Calculated properties

According to r2SCAN, La2Pd6As3 (P-62m, no. 189) has an average volume per atom of 19.3 Å3/atom.
At the r²SCAN+U level, RaCoO2Br (Cmcm) shows an average volume per atom of 23.5 Å3/atom.
At the r2SCAN level, Pt3InSb2 (Cmcm, no. 63) shows an average volume per atom of 20.5 Å3/atom.
At the r2SCAN level, Y3Ni2Rh2Si4 (Immm, no. 71) shows an average volume per atom of 17.2 Å3/atom.
According to r2SCAN, Y5SnS4 (I4/m) has an average volume per atom of 23.0 Å3/atom.
At the r2SCAN level, LiY3Si2O8F2 (C2/c) shows an average volume per atom of 11.8 Å3/atom. When it is measured, the volume is 11.80 Å³/atom (293 K, diffraction).
According to r²SCAN+rVV10, C16H10CdCl2N10S2 (P-1, no. 2) has an average volume per atom of 12.4 Å3/atom. In the lab, it shows a volume of 13.09 Å³/atom (298 K, diffraction).
According to r2SCAN, HfMnCo2Ir2Ga2 (P-4m2, no. 115) has an average volume per atom of 13.8 Å3/atom.
According to r2SCAN, La2PdAgZn4 (Amm2, no. 38) has an average volume per atom of 20.2 Å3/atom.
At the r2SCAN level, SrCu2Al9 (I41/amd, no. 141) shows an average volume per atom of 17.1 Å3/atom.
According to r2SCAN, CaPt2Ga2 (P4/nmm) has an average volume per atom of 18.6 Å3/atom.
At the r2SCAN level, K2SrAcO4 (P2/m, no. 10) shows an average volume per atom of 19.2 Å3/atom.
At the r2SCAN level, Bi2SF4 (P42/mnm) shows an average volume per atom of 14.8 Å3/atom.
According to r²SCAN+rVV10, Rb2Pu2ZrS6 (C2/m, no. 12) has an average volume per atom of 29.0 Å3/atom.
According to r²SCAN+rVV10, FrSnSbTe3 (P21/m, no. 11) has an average volume per atom of 40.6 Å3/atom.
At the r2SCAN level, La4Ni2Au5 (P2/m, no. 10) shows an average volume per atom of 23.6 Å3/atom.
At the r2SCAN level, Ti2RuSi2 (P4/mbm, no. 127) shows an average volume per atom of 14.5 Å3/atom.
At the r2SCAN level, Sc8PTe3Se3 (R-3m) shows an average volume per atom of 23.6 Å3/atom.
According to r²SCAN+rVV10, KGaTe2 (C2/c) has an average volume per atom of 35.0 Å3/atom.
At the r2SCAN level, Ti2Au2C (R-3m, no. 166) shows an average volume per atom of 14.7 Å3/atom.
At the r²SCAN+rVV10 level, Na2CeSn3Se6 (C2/m, no. 12) shows an average volume per atom of 26.6 Å3/atom.
According to r²SCAN+rVV10, C6H9ClINO (P21/c) has an average volume per atom of 11.3 Å3/atom. In the lab, it shows a volume of 11.73 Å³/atom (200 K, diffraction).
At the r2SCAN level, Zr6AgAu (Pm-3, no. 200) shows an average volume per atom of 21.1 Å3/atom.
At the r²SCAN+rVV10 level, C8H10N4O2 (P21/c, no. 14) shows an average volume per atom of 8.4 Å3/atom. When it is measured, the volume is 8.92 Å³/atom (133 K, diffraction).
According to r²SCAN+rVV10, AgRh2Te4 (Fd-3m, no. 227) has an average volume per atom of 25.2 Å3/atom.
At the r2SCAN level, Zr2FeGa3 (P63/mmc, no. 194) shows an average volume per atom of 16.5 Å3/atom.
At the r²SCAN+rVV10 level, Ba2Pd2Ga (R-3m, no. 166) shows an average volume per atom of 31.9 Å3/atom.
At the r2SCAN level, BaCaMgAu2 (I-4m2, no. 119) shows an average volume per atom of 28.1 Å3/atom.
At the r2SCAN level, RbCu(SO4)2 (P-1, no. 2) shows an average volume per atom of 14.2 Å3/atom.
According to r²SCAN+rVV10, Cs2CuCl3 (C2/c, no. 15) has an average volume per atom of 31.6 Å3/atom.
According to r²SCAN+U+rVV10, KFeRhCl6 (P312, no. 149) has an average volume per atom of 25.7 Å3/atom.
At the r2SCAN level, Sr6RhAu3 (P21/c, no. 14) shows an average volume per atom of 34.3 Å3/atom.